Computed values

formula  symmetry  system  expt.  functional  result
Al₃N₂P  I-4m2, tetragonal  -  -  DFT (LDA)  theoretical energy gap between occupied and unoccupied states 0.139 eV
Ti₂WO₆  -  (10-10) surface slab, about 13 Å thick (on the ordered crystal's own axes)  -  LDA+U  workfunction 3.82 eV
IrMnCaGe₂ (100) surface  I-4m2, tetragonal  4.0 Å film  -  rVV10  magnetic moment 0.76 Bohr magnetons per atom
YNbO4  P2/c  Ta substituting for Nb, 1 in 4  undoped YNbO4 (monoclinic fergusonite, C2/c): band gap = 4.55 eV (powder, UV-vis diffuse reflectance)  DFT-HSE06  theoretical widest band gap in the vicinity of the Fermi level 5.057 eV; theoretical energy gap between occupied and unoccupied states 5.057 eV